{"compound": "CaNi2Zn2", "space_group": "I4/mmm", "method": "PET-OMat-S (machine-learned potential)", "volume [Å³ per atom]": 16.6}
{"compound": "I6K2TlY", "space_group": "R3", "method": "GGA-PBEsol", "Debye characteristic temperature from elastic data [K]": 86.98}
{"compound": "Sn2GeSi5", "space_group": "P3m1", "method": "LDA", "electronic DOS in a window of about ±0.2 eV centered on the Fermi energy [states/eV per atom]": 0.106}
{"compound": "Br2ClI3Rb2Zr", "space_group": "Cm", "system": "+1% uniaxial strain along [001]", "method": "HSE", "calculated band gap E_g [eV]": 2.95}
{"compound": "AgIr10Ni", "space_group": "I4/mmm", "method": "r2SCAN+rVV10", "electronic DOS in a window of about ±0.4 eV centered on the Fermi energy [states/eV per atom]": 0.954}
{"compound": "Heusler YCu2In", "space_group": "Fm-3m", "method": "MS-PBEl", "volume [Å³ per atom]": 18.0, "measured": "volume = 17.98 Å³/atom (diffraction)"}
{"compound": "CHf2Zr2", "space_group": "P4/mmm", "method": "GGA-PBEsol", "remark": "without LO-TO splitting", "highest phonon wavenumber at q = 0 (without LO–TO splitting) [cm-1]": 517}
{"compound": "Cd5SSe3Te", "space_group": "R3m", "method": "r²SCAN", "lattice parameter a [Å]": 4.359, "c lattice constant [Å]": 53.46, "mass per unit volume [g/cc]": 5.430, "nearest-neighbor distance averaged over all atoms [Å]": 2.641, "smallest first-neighbour distance of sulfur [Å]": 2.537, "distance from S to its farthest first-shell neighbor [Å]": 2.613}
{"compound": "AsIn4NP2", "space_group": "R3m", "system": "at 6 GPa", "method": "r²SCAN", "lattice parameter a [Å]": 3.949, "c lattice constant [Å]": 39.25, "mass per unit volume [g/cc]": 5.735, "nearest-neighbor distance averaged over all atoms [Å]": 2.375, "smallest first-neighbour distance of indium [Å]": 2.144, "distance from In to its farthest first-shell neighbor [Å]": 2.572}
{"compound": "PdSi2Zr2", "space_group": "Immm", "method": "GGA-PBEsol", "longitudinal sound speed in the polycrystalline material [km s⁻¹]": 6.563, "speed of sound (shear waves, polycrystal) [km s⁻¹]": 3.787, "Debye characteristic temperature from elastic data [K]": 490.3}
{"compound": "CdMg4S5", "space_group": "I-4m2", "method": "r²SCAN", "formation energy from the elements [eV atom⁻¹]": -1.50}
{"compound": "MoSSe3W", "space_group": "P3m1", "method": "r2SCAN+D3(BJ)", "volume [Å³ per atom]": 19.8}
{"compound": "Cs2KRbCa4Sb4", "space_group": "I4mm", "system": "-1.5% uniaxial strain along [100]", "method": "GGA-PBEsol", "total energy per atom referenced to zero strain [meV/atom]": 0.904, "stress along the uniaxial loading direction (positive for tension) [GPa]": -0.482}
{"compound": "MgTi2Ta", "space_group": "Cmmm", "method": "BEEF-vdW", "electronic DOS in a window of about ±0.2 eV centered on the Fermi energy [states/eV per atom]": 1.265, "avg. Fermi velocity v_F [10⁵ m/s]": 2.371}
{"compound": "AgTiZr", "space_group": "I4mm", "system": "+1% uniaxial strain along [100]", "method": "PET-OMat-S (machine-learned potential)", "remark": "without LO-TO splitting", "highest phonon wavenumber at q = 0 (without LO–TO splitting) [cm-1]": 248}
{"compound": "BrCl2GaRb", "space_group": "P1", "method": "LDA", "CBM effective mass [m0]": 0.83}